Simulation summary

| crystal | symmetry | case | theory | remark | volume [Å³ per atom] | experiment |
|---|---|---|---|---|---|---|
| lead niobium zirconium oxide (Pb2NbZrO6) | P4/mmm, No. 123 | - | DFT (PBEsol) | - | 14 | - |
| Cu3Sr2O4Br2 | I4/mmm, No. 139 | - | SevenNet-l3i5 (machine-learned potential) | - | 19 | volume 18.22 Å³/atom (diffraction) |
| SnMgSeTe | R3m, No. 160 | - | WC | - | 27 | - |
| CdGeN2 | P3m1 | - | DFT (LDA) | - | 13 | - |
| ZrNbCN | R3m | - | DFT (r2SCAN) | - | 12 | - |
| In2SeS | R3m | - | DFT (LDA) | - | 26 | - |
| InBN2 | R3m, No. 160 | - | DFT (PBE) | - | 11 | - |
| La-Sc-Ir compound LaScIr4 | F-43m, No. 216 | - | DFT (PBEsol) | - | 18 | - |
| Ag3LiCl2Br2 | P4mm, No. 99 | ε_[100] = -2%, uniaxial | PET-OMAD-S (machine-learned potential) | - | 21 | - |
| GeSiCSn | P3m1, No. 156 | - | PET-OMat-S (machine-learned potential) | - | 19 | - |
| InSbSe3 | R3m, No. 160 | biaxially strained by -1.5% in the (0001) plane | rVV10 | - | 27 | - |
| WC-type TaAs | - | biaxially strained by -3% in the (0001) plane | rSCAN | - | 17 | - |
| InGa3O6 | Cm | -3% biaxial strain in the (010) plane | PET-OMat-S (machine-learned potential) | - | 11 | - |
| CdMnTe2 | R-3m | - | MACE-MPA-0 (machine-learned potential) | - | 27 | - |
| Co-Pt-Mn compound Co2PtMn | Pmmm, No. 47 | - | DFT (PBEsol) | not the ground state | 12 | - |
| Fe3Ni | Fm-3m | at 12 GPa | EAM (force field) | - | 11 | - |